Within SevenNet-l3i5 (machine-learned potential), CdBe2HgTe4 (I-4) is found to have a second-order elastic constant C44 of 24.44 GPa, a maximum zone-centre phonon frequency ω_max of the modelled cell of 381.1 cm^-1, a Poisson's ratio (Hill) of 0.318, a polycrystalline longitudinal sound velocity of 3.341 km/s, a speed of sound (shear waves, polycrystal) of 1.726 km/s and a Debye temperature ΘD from the average sound velocity of 186.8 K.
Sc2In3 (P4/m) was studied in HISS, where its average DOS within approximately ±0.2 eV of the Fermi level equals 0.471 states/eV per atom.
Within r2SCAN+D3(BJ), CuAsO2 (P-1) is found to have a Hill shear modulus of 19.77 GPa, a Young's modulus (Voigt–Reuss–Hill average) of 51.05 GPa and a Poisson's ratio (Hill) of 0.291.
Within DFT-HSE06, Ba4GaO (Pmn2_1) is found to have an average DOS within approximately ±0.4 eV of the Fermi level of 0.729 states/eV per atom.
A (10-10) slab of Ti3Ir2In3 (P-62m) (6.3 Å film) was studied in DFT-r2SCAN, where its average DOS within approximately ±0.2 eV of the Fermi level equals 0.748 states/eV per atom.
A sheet of WMoSSe3 (P2/m) (2 layers) was studied in rVV10, where its cleaving energy equals 0.48 J/m^2.
A (11-20) slab of Mg4RhAu2Ag (R-3m) (4.5 Å film) was studied in DFT-PBEsol, where its surface energy per unit area equals 1.06 J/m^2.
Within r2SCAN+D3(BJ), the v_Zr[0] defect (site 3 of 3) in Zr5P2S4 (R-3m) (33-atom cell) is found to have an average DOS within approximately ±0.4 eV of the Fermi level of 0.439 states/eV per atom.
The v_Au[0] defect (site 1 of 3) in Au5Zn4Ge (P4/mmm) (40-atom cell, from the pure elements) was studied in vdW-DF2 (remark: doubtful: it includes the strain energy of another functional's geometry), where its defect formation enthalpy ΔHf equals -1.11 eV.
Within PET-OMat-S+D3(BJ) (machine-learned potential), Sn2PtSe4S2 (C2/m) (remark: doubtful: it relaxed to a cell whose proportions differ from the given one's by over 8%) is found to have a Hill shear modulus of 25.34 GPa, a Young's modulus (Voigt–Reuss–Hill average) of 63.53 GPa, a maximum zone-centre phonon frequency ω_max of the modelled cell of 304.6 cm^-1 and a Poisson's ratio (Hill) of 0.254.
The Ga_Sb[0] defect (site 2 of 3) in In3Ga3PSb5 (Pmm2) (24-atom cell, from the pure elements) was studied in DFT-HSE06 (remark: doubtful: it includes the strain energy of another functional's geometry), where its defect formation enthalpy ΔHf equals 1.74 eV.
Within DFT-HSE06, the Cd_Al defect in Mg3Ag4Al (R-3m) (1 in 4) is found to have an average DOS within approximately ±0.4 eV of the Fermi level of 0.238 states/eV per atom.
Within r2SCAN+D3(BJ), the I_Se defect (site 3 of 4) in Mo3ReS4Se4 (P3m1) (1 in 12) is found to have a substitution energy E_sub of 1.72 eV.
A rubidium-for-potassium substitution (8-fold site) in As3 K2 (Fmmm) (1/12 substitution) was studied in DFT-r2SCAN, where its lattice parameter along the a axis equals 8.757 Å, its b-axis lattice constant equals 9.846 Å, its c-axis lattice parameter equals 14.98 Å, its mean distance between the dopant and its 8 nearest neighbours equals 3.582 Å and its relative change in mean atomic volume equals 1.145 %.
Within RS-DDH, Co substituting for Cu in BeCu2SiS4 (I-42m) (1 in 10) is found to have a calculated largest spacing between adjacent energy levels near the Fermi level of 1.992 eV, a calculated gap between the highest occupied and lowest unoccupied levels of 1.992 eV, a net spin magnetic moment per cell of 2 Bohr magnetons and a largest local spin magnetic moment μ_spin of 1.792 Bohr magnetons.
Within DFT-r2SCAN, the Pb_Mg defect in MgYAu2 (P6_3/mmc) (1 in 8) is found to have a lattice parameter along the a axis of 4.669 Å, a c-axis lattice parameter of 9.014 Å, a mean distance between the dopant and its 6 nearest neighbours of 2.942 Å and a relative change in mean atomic volume of 1.115 %.
A (001) slab of MgSc3In (Cmcm) (4.6 Å film) was studied in DFT-r2SCAN, where its mean distance to the closest neighbouring atom equals 3.014 Å, its slab thickness between the outermost nuclei equals 3.006 Å and its separation of the closest pair of atoms equals 2.990 Å.
Within r2SCAN+SOC, the Cl_S defect (site 2 of 4) in ZrSn3S6Te2 (Cm) (1 in 12) is found to have an average DOS within approximately ±0.4 eV of the Fermi level of 0.224 states/eV per atom.
In the lab, Fe3Ga (Fm-3m) shows an ordered moment of 2.5 μB (for Fe). L12 Fe3Ga (Pm-3m) was studied in HSE12, where its average DOS within approximately ±0.4 eV of the Fermi level equals 0.522 states/eV per atom, its spin polarization ratio near the Fermi energy equals -52.98 % and its largest local spin magnetic moment μ_spin equals 3.144 Bohr magnetons.
Within DFT-r2SCAN, Co3Pt5 (Cmmm) is found to have a largest local spin magnetic moment μ_spin of 2.236 Bohr magnetons.
Within SevenNet-0 (machine-learned potential), V2MnNi3Ga2 (Pn-3m) is found to have a bulk modulus K of 165 GPa.
Within r2SCAN+D3(BJ), SnWMoS6 (Cm) is found to have a volume of 19.6 A^3/atom.
Y2RuIn3 (P6_3/mmc) was studied in DFT-r2SCAN, where its lattice parameter along the a axis equals 5.822 Å and its c-axis lattice parameter equals 9.178 Å.
Within evGW@r2SCAN, the v_O[0] defect (next to 4 In) in In3AlO6 (P-6m2) (30-atom cell) is found to have a calculated largest spacing between adjacent energy levels near the Fermi level of 3.161 eV and a calculated gap between the highest occupied and lowest unoccupied levels of 3.161 eV.
The Fe_Co defect (next to 6 Co and 8 Mn) in Mn4Co5Ga (P4/mmm) (1 in 20) was studied in DFT-r2SCAN (remark: doubtful), where its lattice parameter along the a axis equals 2.854 Å, its c-axis lattice parameter equals 14.23 Å, its mean distance between the dopant and its 14 nearest neighbours equals 2.640 Å and its relative change in mean atomic volume equals 0.443 %.
Within DFT-HSE06, a (100) slab of Sc2CuGa2 (P4/mbm) (12.9 Å film) is found to have a calculated bandgap energy of 0.00 eV.
Within HISS, a (010) film of HfIn2 (about 14 Å thick, with Al for the outermost In) is found to have an E_vac − EF of 4.01 eV.
Cs2MnBr6 (Fm-3m) was studied in DFT-PBEsol, where its effective mass of electrons equals 0.65 mₑ.
Sc2CoGa (Fm-3m) was studied in DFT-PBEsol (remark: not the ground state), where its lattice parameter along the a axis equals 6.398 Å, its mass density equals 5.542 g/cm^3, its mean distance to the closest neighbouring atom equals 2.771 Å and its separation of the closest pair of atoms equals 2.771 Å.
Within DFT-r2SCAN, a (100) slab of BeZnGe2As4 (I-42m) (11.1 Å film) is found to have a calculated bandgap energy of 0.00 eV.
Within DFT (LDA), a (001) slab of Ta4SiSe8 (F-43m) (10.3 Å film) is found to have an ionization potential of 4.62 eV.
MgHf2O5 (Cmcm) was studied in DFT-r2SCAN, where its lattice parameter along the a axis equals 3.939 Å, its b-axis lattice constant equals 10.26 Å, its c-axis lattice parameter equals 10.36 Å, its mass density equals 7.315 g/cm^3, its mean distance to the closest neighbouring atom equals 2.008 Å and its separation of the closest pair of atoms equals 1.966 Å.